DFT results

r²SCAN+U run on Mo2IrScO8 (Immm) finished: enthalpy of formation = -2.15 eV/atom
HSE06+D3 run on GaCsBr3 (Fm-3m) finished: enthalpy of formation = -1.32 eV/atom
HSE06 run on GaKPo2 (I4/mcm) finished: enthalpy of formation = -0.65 eV/atom
r2SCAN run on Cu3AcO4 (Pm-3n) finished: enthalpy of formation = -1.51 eV/atom
r2SCAN run on Cd3Cs2S4 (Ibam) finished: enthalpy of formation = -1.06 eV/atom
r2SCAN run on PtMgGe (P-62m) finished: enthalpy of formation = -0.65 eV/atom
r2SCAN run on CdAgF3 (Pnma) finished: enthalpy of formation = -1.93 eV/atom
r²SCAN+rVV10 run on Ta3Zn4Sr8SbO20F4 (P-1) finished: enthalpy of formation = -3.00 eV/atom
r2SCAN run on Gd2Fe2I (P63/mmc) finished: enthalpy of formation = -0.45 eV/atom
r2SCAN run on Fe4ScB (P6/mmm) finished: enthalpy of formation = -0.18 eV/atom
r²SCAN+rVV10 run on alpha-V2O5 finished: enthalpy of formation = -2.49 eV/atom [lab value: formation enthalpy = -1551 kJ/mol (powder, 298 K, standard enthalpy quoted from the CRC Handbook)]
r2SCAN run on NiHf7Ge16O48 (P2) finished: enthalpy of formation = -2.27 eV/atom
r²SCAN+rVV10 run on Bi2Rh2Sr (P4/nmm) finished: enthalpy of formation = -0.47 eV/atom
r2SCAN run on TiOs2Si (Fm-3m) finished: enthalpy of formation = -0.70 eV/atom
r2SCAN run on AlScAc2O6 (R-3) finished: enthalpy of formation = -3.72 eV/atom
HSE06 run on MgCs2SiS4 (C2) finished: enthalpy of formation = -1.35 eV/atom
r2SCAN run on Zr5CuHg4 (P4/m), no spin finished: enthalpy of formation = -0.18 eV/atom
r2SCAN run on ScLi2O2F (P-3m1) finished: enthalpy of formation = -3.17 eV/atom
r2SCAN run on YLaCaO4 (Pnma) finished: enthalpy of formation = -3.57 eV/atom
r2SCAN run on Cs2Hg3C22 (P2/m) finished: enthalpy of formation = -0.04 eV/atom
r²SCAN+D4 run on Ra2PO2N2H (P2_12_12_1) finished: enthalpy of formation = -1.83 eV/atom
r2SCAN run on Nb9C8 (P63/mcm) finished: enthalpy of formation = -0.65 eV/atom
r2SCAN run on MgTe (Pnnm) finished: enthalpy of formation = -1.03 eV/atom [lab value: MgTe (P63mc): formation enthalpy = -208 kJ/mol (powder, tabulated experimental enthalpy)]
HSE06 run on Th3SrCN3 (R3m) finished: enthalpy of formation = -1.19 eV/atom